{"formula": "TaNb3Mn8AlSn3", "sg": "Pm-3m, cubic", "xc": "DFT-r2SCAN", "calculated band gap [eV]": 0.00}
{"formula": "K5BaNb6O18", "sg": "Immm, orthorhombic", "xc": "r²SCAN+DMFT at 600 K", "minimum of the magnetic-ion character at the VBM and at the CBM (DMFT, 0 if gapless or if the gap is set by a wide band) [%]": 0.00}
{"formula": "Y3RuSb4", "sg": "R-3m", "xc": "r²SCAN+rVV10", "V/N [Å3/atom]": 26.3}
{"formula": "Pt4CuSb3", "sg": "R-3m, rhombohedral", "case": "spin-paired calculation", "xc": "r²SCAN+rVV10", "V/N [Å3/atom]": 18.8}
{"formula": "Ca5Zr3Ge6SiTeO28", "sg": "P1, triclinic", "xc": "DFT-r2SCAN", "calculated band gap [eV]": 3.03}
{"formula": "Fe6SnSb", "sg": "P-6m2, hexagonal", "xc": "DFT-r2SCAN", "net magnetic moment μ [μ_B/atom]": 2.00}
{"formula": "MoMn(331) surface", "sg": "Fd-3m, cubic", "xc": "DFT-r2SCAN", "γ_surf [J m-2]": 2.66}
{"formula": "CdBeSe2", "sg": "Pna21, orthorhombic", "case": "light: 405, lifetime: 1, gap: HSE06, bands: semilocal", "xc": "HSE06, with r²SCAN's spin-orbit correction", "calculated absorber band gap in the cell [eV]": 2.72}
{"formula": "NiAlAsSe", "sg": "P3m1, trigonal", "xc": "r²SCAN+rVV10", "density [g/cm3]": 5.23, "E_compound − E_competing phases [meV/atom]": 146, "cohesive energy [eV/atom]": 4.11, "electronic DOS g(EF) [per eV per atom]": 0.22}
{"formula": "VCuSi2", "sg": "I4/mmm, tetragonal", "xc": "DFT-r2SCAN", "density [g/cm3]": 5.79, "E_compound − E_competing phases [meV/atom]": 193, "cohesive energy [eV/atom]": 4.64, "electronic DOS g(EF) [per eV per atom]": 0.18}
{"formula": "diantimony tetroxide", "sg": "R3m, rhombohedral", "expt.": "SbO2 (Pna21): band gap 3.26 eV (powder, UV-vis absorption at room temperature)", "xc": "DFT-r2SCAN", "calculated direct gap Eg^dir [eV]": 2.10}
{"formula": "Cu3VO6", "sg": "P-1, triclinic", "xc": "DFT-r2SCAN", "highest magnetic moment on any atom [μB]": 0.67, "magnetic polarization J [T]": 0.00, "energetic preference for ferromagnetism over the lowest-lying alternative ordering [meV per magnetic atom]": -4}
{"formula": "InNbF8", "sg": "P-1, triclinic", "xc": "r²SCAN+rVV10", "density [g/cm3]": 3.72, "E_compound − E_competing phases [meV/atom]": 20, "cohesive energy [eV/atom]": 4.78}
{"formula": "YBiSnO6", "sg": "P42nm", "xc": "r²SCAN+rVV10", "net magnetic moment μ [μ_B/atom]": 0.00}
{"formula": "NbVS6", "sg": "Pm, monoclinic", "xc": "r²SCAN+rVV10", "calculated band gap [eV]": 0.32}
{"formula": "Bi2MnSnS6", "sg": "P42/nnm, tetragonal", "xc": "r²SCAN+rVV10", "net magnetic moment μ [μ_B/atom]": 0.00}
{"formula": "Mn2MoGe", "sg": "I4/mmm, tetragonal", "xc": "DFT-r2SCAN", "highest magnetic moment on any atom [μB]": 3.45, "magnetic polarization J [T]": 0.00, "Fermi-level spin polarization magnitude [%]": 0.00, "energetic preference for ferromagnetism over the lowest-lying alternative ordering [meV per magnetic atom]": -106}
{"formula": "Ba3Cu2O5", "sg": "Cmcm, orthorhombic", "xc": "DFT-r2SCAN", "density [g/cm3]": 6.13, "E_compound − E_competing phases [meV/atom]": 3, "cohesive energy [eV/atom]": 4.87}
{"formula": "Au2SnMoS6", "sg": "P1", "xc": "r²SCAN+rVV10", "heat of formation [eV/atom]": -0.44}
{"formula": "CoPd5ZnS2", "sg": "I-4m2", "xc": "DFT-r2SCAN", "V/N [Å3/atom]": 15.3}
{"formula": "Dy2PdGeO6", "sg": "Imma", "xc": "DFT-r2SCAN", "density [g/cm3]": 8.05, "E_compound − E_competing phases [meV/atom]": 89}
{"formula": "NaCa3Mn4Te8", "sg": "P-3m1, trigonal", "xc": "DFT-r2SCAN", "density [g/cm3]": 5.09, "cohesive energy [eV/atom]": 3.47, "electronic DOS g(EF) [per eV per atom]": 0.232}
{"formula": "BaAuInO4", "sg": "I4/mcm, tetragonal", "xc": "DFT-r2SCAN", "net magnetic moment μ [μ_B/atom]": 0.00}
{"formula": "ScRuMoO6", "sg": "C2", "xc": "DFT-r2SCAN", "remark": "the magnetic order is undecided", "highest magnetic moment on any atom [μB]": 0.64, "magnetic polarization J [T]": 0.00, "energetic preference for ferromagnetism over the lowest-lying alternative ordering [meV per magnetic atom]": -1}
{"formula": "Y4ScRh6Ge6", "sg": "Im-3m, cubic", "xc": "DFT-r2SCAN", "elastic shear modulus [GPa]": 70, "E-modulus [GPa]": 178}
{"formula": "Ag2S3O6", "sg": "C2/c", "xc": "r²SCAN+rVV10", "heat of formation [eV/atom]": -0.88}
{"formula": "CrPoI", "sg": "P21/m", "xc": "r²SCAN+rVV10", "B0 [GPa]": 26}
{"formula": "LiNbO3-type FeInO3", "sg": "R3c", "xc": "r²SCAN+U", "elastic shear modulus [GPa]": 78, "E-modulus [GPa]": 206}
{"formula": "La2FeRhTe6", "sg": "P-1, triclinic", "xc": "r²SCAN+rVV10", "highest magnetic moment on any atom [μB]": 3.12, "energetic preference for ferromagnetism over the lowest-lying alternative ordering [meV per magnetic atom]": -93.9}
{"formula": "Mo2Mn3Ge", "sg": "P63/mmc", "xc": "DFT-r2SCAN", "V/N [Å3/atom]": 13.4}
{"formula": "Fe4Ge3", "sg": "P-3m1", "xc": "DFT-r2SCAN", "heat of formation [eV/atom]": -0.03}
{"formula": "LaO(O2)", "sg": "Cmcm, orthorhombic", "xc": "DFT-r2SCAN", "remark": "the magnetic order is undecided", "highest magnetic moment on any atom [μB]": 0.33, "magnetic polarization J [T]": 0.00, "energetic preference for ferromagnetism over the lowest-lying alternative ordering [meV per magnetic atom]": -1}